crystal; symmetry; functional; result; lab value
Li3AcI6; C2; HSE; calculated least direct gap 4.49 eV; -
Mg₂TeBr₂; R-3m; vdW-DF-cx; calculated least direct gap 1.86 eV; -
CaFe2Se4; I422; r²SCAN; calculated least direct gap 1.21 eV; -
Cm₂Ti₂O₇; Fd-3m; r²SCAN; calculated least direct gap 2.40 eV; -
Cu₂GaAlSe₄ (copper gallium aluminum selenide); I-4; HSE; calculated least direct gap 1.78 eV; -
Li₅AsS₄Br₂; Amm2; HSE; "calculated least direct gap 3.36 eV; density 2.69 g/cm³; energy above competing phases 30 meV/atom"; -
Cs2KScCl6; Fm-3m; DFT-LDA; calculated least direct gap 4.04 eV; -
Li₂HfN₂ (lithium hafnium nitride); P-3m1; HSE; calculated least direct gap 3.87 eV; -
BaGaGeH; P3m1; GGA-PBE; calculated least direct gap 0.06 eV; -
Sn₂P₂S₆; R-3; HSE; calculated least direct gap 2.38 eV; -
Mg2FeH4; Cmcm; HSE; calculated least direct gap 2.44 eV; -
NbSiBr₇; P3; HSE; calculated least direct gap 1.66 eV; -
Cs₂PdI₄Br₂; I4/mmm; HSE; calculated least direct gap 0.69 eV; -
FeOCl; Pca21; HSE; calculated least direct gap 3.41 eV; -
GdBiCuO4; Cmcm; r²SCAN; calculated least direct gap 0.23 eV; -
As₂Te₃; P-3m1; HSE; calculated least direct gap 0.62 eV; As2Te3 (C2/m): band gap = 1.0 eV (298 K)
SbSiTe₃; R-3; HSE; calculated least direct gap 0.72 eV; band gap = 0.6 eV (powder, optical absorption edge)
SrHBr; P4/nmm; r2SCAN+rVV10; calculated least direct gap 4.15 eV; -
Hg₃Al₂Cl₈ (mercury aluminum chloride); P-1; r2SCAN+D4; calculated least direct gap 3.03 eV; -
LiLuO₂ (lithium lutetium oxide); Pbca; HSE; "calculated least direct gap 6.26 eV; density 7.61 g/cm³; energy above competing phases 30 meV/atom"; -
Tl4HgSeS2; Cc; HSE; calculated least direct gap 1.13 eV; -
Ca₉Si₃Sb₂; Pnma; HSE; calculated least direct gap 0.85 eV; -
V₃O₅(OH); Cm; r2SCAN+U+rVV10; calculated least direct gap 0.72 eV; -
SeOBr₂; P-1; HSE06+D3; "calculated least direct gap 3.39 eV; density 3.86 g/cm³"; SeOBr2 (phase not stated): density = 3.38 g/cm³ (298 K)